Computed values

Nb₆ReAl (Pm-3) | GGA-PBEsol (remark: without LO-TO splitting) | top zone-centre optical mode 307 cm-1
Cu₃PS₄ (P-43m) | HSE (remark: without LO-TO splitting) | top zone-centre optical mode 486 cm-1; vs expt.: Cu3PS4 (Pmn21): highest zone-centre phonon 539 cm⁻¹ (298 K, A' mode, IR and Raman)
Ag₂HgSnS₂Se₂ (Fmm2) | GGA-PBEsol (remark: without LO-TO splitting) | top zone-centre optical mode 305 cm-1
Zn₅NiO₆ (C2/m) | GGA-PBEsol (remark: without LO-TO splitting) | top zone-centre optical mode 499 cm-1
La₂Ag₃In (Cm) | GGA-PBEsol (remark: without LO-TO splitting) | top zone-centre optical mode 161 cm-1
BaSr₂CaSe₄ (P2/m), [100] axis strained uniaxially by -3% | r²SCAN (remark: without LO-TO splitting) | top zone-centre optical mode 189 cm-1
TaRu2 (P-6m2) | PET-OMAD-S (machine-learned potential) (remark: without LO-TO splitting) | top zone-centre optical mode 244 cm-1
SnO₂ (Pbca) | r²SCAN (remark: without LO-TO splitting) | top zone-centre optical mode 740 cm-1; vs expt.: SnO2 (rutile, P42/mnm): highest zone-centre phonon 776 cm⁻¹ (B2g Raman)
Hg₃CdSeTe₃ (Pmm2) | r²SCAN (remark: without LO-TO splitting) | top zone-centre optical mode 156 cm-1
Nb3C2 (C2/m) | PET-MAD-S 1.6 (machine-learned potential) (remark: without LO-TO splitting) | top zone-centre optical mode 643 cm-1
AgPtCu (P4/nmm), lattice fixed to that of CoPtCu | GGA-PBEsol (remark: without LO-TO splitting) | top zone-centre optical mode 320 cm-1
YInGa₂N₄ (I-4), (001) biaxial strain, ε∥ = -3.6%, ε⊥ = 0 | r²SCAN (remark: without LO-TO splitting) | top zone-centre optical mode 712 cm-1
CsHS (P2₁/m), lattice fixed to that of RbHS | r²SCAN (remark: without LO-TO splitting) | top zone-centre optical mode 2676 cm-1
Li₂CdSnTe₃Se (Cm) | r²SCAN (remark: without LO-TO splitting) | top zone-centre optical mode 346 cm-1
Li₄Cl₃Br (Pm-3m) | r²SCAN (remark: without LO-TO splitting) | top zone-centre optical mode 292 cm-1
CuSc2O (R3m) | SevenNet-0 (machine-learned potential) (remark: without LO-TO splitting) | top zone-centre optical mode 363 cm-1
Pt5S3Se5Te2 (P3m1) | rVV10 (remark: without LO-TO splitting) | top zone-centre optical mode 283 cm-1
Lu2Al2GaN5 (R-3m) | r²SCAN (remark: without LO-TO splitting) | top zone-centre optical mode 729 cm-1
Rb₄ClBr₃ (Pm-3m), +2.4% axial strain along [110] at fixed cross-section | BEEF-vdW (remark: without LO-TO splitting) | top zone-centre optical mode 93 cm-1
Ba₃Y (Cmmm) | PET-OMat-S (machine-learned potential) (remark: without LO-TO splitting) | top zone-centre optical mode 101 cm-1
delafossite AgInO₂, [11-20] axis strained uniaxially by -1% | WC (remark: without LO-TO splitting) | top zone-centre optical mode 600 cm-1; vs expt.: unstrained AgInO2 (3-layer polytype, R-3m): highest zone-centre phonon 614 cm⁻¹ (powder, Raman)
AcRhH₆ (R-3m) | r²SCAN (remark: without LO-TO splitting) | top zone-centre optical mode 1998 cm-1
MgMn3STe3 (Amm2) | GGA-PBEsol (remark: not the ground state; without LO-TO splitting) | top zone-centre optical mode 273 cm-1
Sc₂Se₃ (C2/m) | PET-OMat-S (machine-learned potential) (remark: without LO-TO splitting) | top zone-centre optical mode 291 cm-1